Calculated properties

When Sc3Mn2Zn (P4/mmm, no. 123) is calculated with DFT (PBEsol), the single-crystal elastic constant C13 is 70.67 GPa, the single-crystal elastic constant C33 is 101.2 GPa, the single-crystal elastic constant C44 is 56.65 GPa, the maximum atom-resolved spin moment is 2.060 μ_B, the Voigt-Reuss-Hill Poisson ratio ν_VRH is 0.304 and the polycrystalline longitudinal elastic wave velocity vl is 5.105 km s⁻¹.
When K2SnBr4 (C2/m, no. 12) is calculated with DFT (PBEsol), the E_f is -1.44 eV per atom.
When MoSiC2 (P63mc) is calculated with BEEF-vdW, the E_f is 0.26 eV per atom.
When BaLaAgS3 (Cmcm, no. 63) is calculated with AM05 (remark: doubtful: it includes the strain energy of another functional's geometry), the E_f is -1.64 eV per atom.
When CsK3H4 (I4/mmm) (at 1.5 GPa) is calculated with HSE06 hybrid DFT, the calculated VBM–CBM gap is 3.42 eV.
When Cu2HgSnS4 (I-42m, no. 121) is calculated with PET-OMat-S (machine-learned potential) (remark: without LO-TO splitting), the top zone-centre optical mode is 320 cm^-1.
When CsCaP (P4/nmm, no. 129) (8 GPa) is calculated with HSE06 hybrid DFT, the calculated VBM–CBM gap is 2.14 eV.
We ran HSE06 hybrid DFT on InRh2Si (P4/mmm) (remark: doubtful: it includes the strain energy of another functional's geometry) and found that its E_f is -0.83 eV per atom.
When ordered Mg0.5Cd0.5S (R3m, no. 160) (biaxial ε∥ = +0.75%, (0001) plane) is calculated with DFT (PBEsol), the average volume per atom is 23.8 Å^3/atom.
We ran PET-OMAD-S (machine-learned potential) on Bi2ScAlO6 (R3, no. 146) (biaxial ε∥ = -0.75%, (0001) plane) and found that its average volume per atom is 12.1 Å^3/atom.
We ran r2SCAN meta-GGA on TaW4Nb (P-3m1) and found that its electron-phonon resistivity at 300 K is 4.2 μΩ-cm.
We ran r2SCAN meta-GGA on LiCu2BiS4 (I-42m, no. 121) ((001) in-plane biaxial strain of +1.5%, no out-of-plane cell relaxation) and found that its average nearest-neighbor distance is 2.359 angstrom, its shortest Li–neighbor distance in the first coordination shell is 2.464 angstrom and its longest Li–X distance (X = first-shell neighbor) is 2.464 angstrom.
We ran SevenNet-l3i5 (machine-learned potential) on Ca2N2S (C2/c) (-0.8% uniaxial strain along [010]) and found that its lowest optical-branch frequency at the BZ center (negative for an imaginary mode) is 107.7 cm^-1.
We ran HSE06 hybrid DFT on SrAg2Se2 (P-3m1, no. 164) and found that its E_f is -1.03 eV per atom.
We ran DFT (PBEsol) on ScBN2 (R3m) and found that its calculated VBM–CBM gap is 1.98 eV.
When La3LuSe4F4 (Imm2, no. 44) is calculated with DFT (PBEsol), the average volume per atom is 24.6 Å^3/atom.
We ran PET-OMat-S (machine-learned potential) on ordered Ca4Sn0.5Ge0.5P (I4/mmm, no. 139) (1 GPa) and found that its average volume per atom is 29.2 Å^3/atom.
We ran DFT (PBEsol) on Sr3CaCu2 (P4/mmm) and found that its lowest optical-branch frequency at the BZ center (negative for an imaginary mode) is 42.96 cm^-1, its phonon-limited basal-plane resistivity at 300 K is 32.11 μΩ-cm, its ρc (phonon-limited, 300 K) is 26.52 μΩ-cm, its λe-ph is 0.322 and its electron MFP at 300 K is 6.369 nm.
We ran HSE06 hybrid DFT on CaLaPb6 (Fm-3m, no. 225) (remark: doubtful: it includes the strain energy of another functional's geometry) and found that its E_f is -0.45 eV per atom.
When Gd4O4SeS (C2/m, no. 12) is calculated with DFT (PBEsol), the average volume per atom is 17.1 Å^3/atom.
When CaCu3B (P-6m2, no. 187) is calculated with MACE-MPA-0 (machine-learned potential), the G_VRH is 31.82 GPa, the Hill-averaged Young's modulus is 83.09 GPa, the single-crystal elastic constant C11 is 134.8 GPa, the single-crystal elastic constant C12 is 49.13 GPa, the single-crystal elastic constant C13 is 51.03 GPa and the single-crystal elastic constant C33 is 84.34 GPa.
When La2YFe3Si6 (C2/m, no. 12) is calculated with PET-OMat-S (machine-learned potential), the E_f is -0.62 eV per atom.
We ran r2SCAN meta-GGA on LuZr4 (I4/m, no. 87) and found that its ρλ product along [001] is 9.163 10⁻¹⁶ Ω m².
We ran r2SCAN meta-GGA on AlGeO3 (P-31m, no. 162) (2.5 GPa) and found that its unit cell dimension a is 4.802 angstrom, its cell length c is 5.738 angstrom, its D_calc is 4.277 g cm⁻³, its average nearest-neighbor distance is 1.802 angstrom, its shortest Ge–neighbor distance in the first coordination shell is 1.781 angstrom and its longest Ge–X distance (X = first-shell neighbor) is 1.781 angstrom.
We ran HSE06 hybrid DFT on TaNiSi (F-43m) and found that its bulk modulus K is 205 GPa.
When ordered Ga0.25Al0.75As0.25Sb0.75 (R3m, no. 160) is calculated with PET-OMAD-S (machine-learned potential) (remark: without LO-TO splitting), the top zone-centre optical mode is 345 cm^-1.
We ran DFT (PBEsol) on Mg4Bi2O (I4/mmm, no. 139) and found that its single-crystal elastic constant C44 is 18.28 GPa, its Voigt-Reuss-Hill Poisson ratio ν_VRH is 0.305, its polycrystalline longitudinal elastic wave velocity vl is 3.837 km s⁻¹, its S-wave velocity of the polycrystalline material is 2.031 km s⁻¹ and its elastic Debye temperature θD is 248.1 K.
We ran r2SCAN meta-GGA on TiPd7 (Fm-3m) (+1.5% biaxial strain in the (001) plane) and found that its average volume per atom is 15.0 Å^3/atom.
We ran HSE06 hybrid DFT on MgNiTh2N4 (Pmm2) (+1.5% shear strain between [001] and [100]) (remark: doubtful) and found that its calculated VBM–CBM gap is 0.85 eV.
When magnesium boron nitride (P4/mmm, no. 123) (+1.2% uniaxial strain parallel to [110]) is calculated with M06, the calculated minimum direct band gap is 2.557 eV.
When Li2ReCl6 (R-3, no. 148) is calculated with rVV10, the maximum atom-resolved spin moment is 2.012 μ_B.
Experiment gives NiSi (Pnma) a highest zone-centre phonon of 398 cm⁻¹ (film, Raman scattering at room temperature). When B20 nickel monosilicide is calculated with DFT (PBEsol) (remark: without LO-TO splitting), the top zone-centre optical mode is 383 cm^-1.